Computed values

In2SnTeO8 [Cmmm] by r2SCAN+D3(BJ)-ATM → cell volume per atom 12.3 A^3/atom
CrIrGa₂ [#225] by WC → net magnetic moment μ 0.73 Bohr magnetons per atom
Cs₂CaCdI₆, (101̄0)-oriented film, around 7 Å in thickness by HISS → valence band maximum below the vacuum level 6.39 eV
Zr4N3O [Cmmm] by SevenNet-0 (machine-learned potential) → formation energy from the elements -1.85 eV per atom
Ag₃AsSe₄ [#31] by evGW0@r2SCAN → calculated band gap 0.80 eV
TaNb₂Ru₅(1 0 0) [#55], 8.1 Å slab by HISS → work function φ 4.07 eV
cubic strontium nickel molybdate by PBEsol+U → net magnetic moment μ 0.20 Bohr magnetons per atom
Rb₂H₂SeO₂Cl₄ [#36], v(H)× defect (site 1 of 2), pure-element reservoirs, 44-atom supercell by r2SCAN → formation energy E_f 2.99 eV
Ba₅Ca(101̄0) [#189], 12.8 Å slab by HSE12s (remark: doubtful: the cells may differ in a second way, such as a distortion that only some of them made, so their differences needn't come from the stated change) → N(E) within ~0.2 eV of EF 1.514 states/eV per atom
InGa₂Al₅N₈ [#156] by AM05 → calculated widest DOS gap near the Fermi level EF 1.477 eV, calculated electronic gap between occupied and empty levels 1.477 eV
BaCu2Se2 [P-3m1], (11-20) surface, 6.3 Å film by HISS+SOC → calculated minimum vertical band gap 2.271 eV; vs lab value: BaCu2Se2 (Pnma): optical gap = 1.8 eV (roughly, at room temperature, by optical transmission and diffuse reflectance, on a polycrystal)
Ti₂V₂CN₃ [#166] by MACE-MPA-0 (machine-learned potential) → formation energy from the elements -1.19 eV per atom
MoOBr3Cl [P1] by rev-vdW-DF2 (remark: doubtful) → orientationally averaged effective hole mass (harmonic average) 1.967 mₑ
strontium metasilicate [#221], Ir(Si) defect, with 25% iridium by PBEsol+SOC (remark: doubtful) → total magnetization of the cell 0.373 μ_B, largest on-site spin moment 0.201 μ_B, maximum absolute site-resolved orbital moment m_orb 0.339 μ_B
Ti4Si2CdSb5 [C2], close pair by PBEsol → N(E) within ~0.4 eV of EF 0.575 states/eV per atom, pair interaction energy (negative = attractive) 0.299 eV
NaYP₂S₆ [#2], v(S)× defect (site 3 of 6), supercell of 40 atoms by r2SCAN50 → calculated widest DOS gap near the Fermi level EF 5.973 eV, calculated electronic gap between occupied and empty levels 5.973 eV
La₈Al₂Ge(0 1 0) [#12], 7.8 Å slab by r2SCAN+SOC → N(E) within ~0.2 eV of EF 1.111 states/eV per atom
InAl₄P₂As₃ [#8] by PBEsol (remark: doubtful) → effective mass of electrons 0.32 mₑ
RhCoCu₂Al₆ [#156] by WC → N(E) within ~0.4 eV of EF 0.350 states/eV per atom
wurtzite-derived Mg₂SbN₃(1 1 0) [#36], 5.1 Å slab by PBEsol → valence band maximum below the vacuum level 5.26 eV
ordered Mg₀.₅Zn₀.₅S(0 1 0) [#26], 20.3 Å slab by mBEEF (remark: doubtful: it includes the strain energy of another functional's geometry) → specific surface energy 0.60 J/m2
SnCoGe [#216] by PBEsol → compression modulus 121 GPa
La3Pt3Ge [P-1] by HSE06 (remark: doubtful: it includes the strain energy of another functional's geometry) → formation energy from the elements -1.19 eV per atom
Pd₂GeO₆ [#12], 2D sheet, 3-layer slab by HLE16 → calculated band gap 1.42 eV
FeCo₅(101̄0) [#189], 14.8 Å slab by PBEsol → N(E) within ~0.2 eV of EF 0.987 states/eV per atom, degree of spin polarisation around EF -62.40 %, largest on-site spin moment 2.481 μ_B
NbMoSn₄ [#140], Al(Sn) defect, with 6.25% aluminum by r2SCAN → cell parameter a 6.817 Å, c lattice constant 11.18 Å, mean dopant-site bond length (CN = 13) 3.196 Å, volume change per atom -0.884 %
K₈Au₄P₂BiSb [#44] by r2SCAN → effective mass of electrons 0.37 mₑ
PtTa₂Se₆, 2D sheet by HSE06 → work function φ 5.10 eV
Mo₂SSeTe₂, Cl(Se) defect in a sheet, 1 out of 6 by r2SCAN → cell parameter a 3.401 Å, b lattice parameter 5.867 Å, thickness between the outermost atoms 3.803 Å, mean dopant-site bond length (CN = 3) 2.478 Å, ΔA_atom/A_atom 0.449 %
UPdGa(101̄0) [#189], 17.6 Å slab by MACE-MPA-0 (machine-learned potential) → specific surface energy 1.48 J/m2
LaY₃Ga₄ [#123], Pb(Ga) defect, 1 out of 16 by MACE-MPA-0 (machine-learned potential) → substitution energy E_sub 0.50 eV
Mg₈Ag₂In(0 1 0) [#44], 7.1 Å slab by PBEsol → N(E) within ~0.2 eV of EF 0.361 states/eV per atom